Formula	Symmetry	System	Method	Result	experiment
hexagonal BaAuO2	No. 194	-	PBEsol	lowest ω_opt(Γ) (< 0 if imaginary) 27.01 cm-1	-
tetragonal Cd5SeTe4	No. 82	-	r²SCAN	computed VBM–CBM gap 1.09 eV	Cd5SeTe4 (alloy, F-43m): band gap 1.43 eV (photoluminescence)
cubic LaPd7	No. 225	point defect Y_La, substitution level 1/4	r²SCAN	DOS within ~0.4 eV of E_F 1.017 states/eV per atom	-
tetragonal SrLa2Sn2	No. 127	point defect Sb_Sn, substitution level 1/12	PBEsol	DOS within ~0.4 eV of E_F 0.811 states/eV per atom	-